Calculated properties

[hybrid DFT (HSE06)] Ca5MgTe5S (space group No. 8), -0.75% biaxial strain in the (100) plane: unit cell dimension a = 7.677 angstrom, unit-cell parameter b = 13.04 angstrom, cell parameter along the c axis = 7.577 angstrom, theoretical density = 4.170 g cm⁻³, average nearest-neighbour interatomic distance = 2.940 angstrom, min. Ca–1NN distance = 2.932 angstrom
[PET-OMat-S (machine-learned potential)] Ni2AuIn (space group Fm-3m): volume = 14.8 Å3/atom
[hybrid DFT (HSE06)] FrCsAu6Se4 (space group No. 12), +0.8% biaxial strain in the (010) plane: calculated electronic band gap = 2.96 eV
[DFT (PBEsol)] KCl3 (space group No. 166): cell parameter along the c axis = 20.85 angstrom, theoretical density = 1.574 g cm⁻³, average nearest-neighbour interatomic distance = 2.496 angstrom
[hybrid DFT (HSE06)] zircon (ZrSiO4), -1% biaxial strain in the (110) plane: volume = 10.8 Å3/atom; vs observed: unstrained ZrSiO4 (I41/amd): volume 10.90 Å³/atom (diffraction)
[PBEsol+SOC] FeCoAl (space group P63/mmc): magnetic moment per atom = 1.02 Bohr magnetons per atom
[DFT (r2SCAN)] Al5N2PAs2 (space group R3m): electronic DOS in a window of about ±0.2 eV centered on the Fermi energy = 0.037 states/eV per atom
[DFT (r2SCAN)] La2Ir3CuGa4 (space group No. 115), -1% biaxial strain in the (110) plane (remark: doubtful): E_strain = 0.870 meV per atom
[TASK] NaCaCoH6 (space group No. 216), on the lattice of NaSrCoH6: conduction-band effective mass = 0.73 m_0
[DFT (PBEsol)] Si5Se6 (space group No. 12): ΔEf = -0.11 eV atom⁻¹
[PET-MAD-S 1.6 (machine-learned potential)] MgHf2B6 (space group No. 191): ΔEf = -0.78 eV atom⁻¹
[DFT (PBEsol)] FePt3Ni8 (space group No. 10), +1.5% biaxial strain in the (100) plane: volume = 11.9 Å3/atom